Simulation summary

coesite (SiO2) in C2/c was studied in HSE06, where its a equals 7.193 angstrom, its unit-cell edge length b equals 12.43 angstrom, its cell length c equals 7.176 angstrom and its lattice angle β of the conventional cell equals 119.9 deg. As measured, it has a = 8.711, b = 4.864, c = 10.714 Å (moganite, monoclinic I2/a, 100 K, synchrotron X-ray powder diffraction, on the paper's own axes).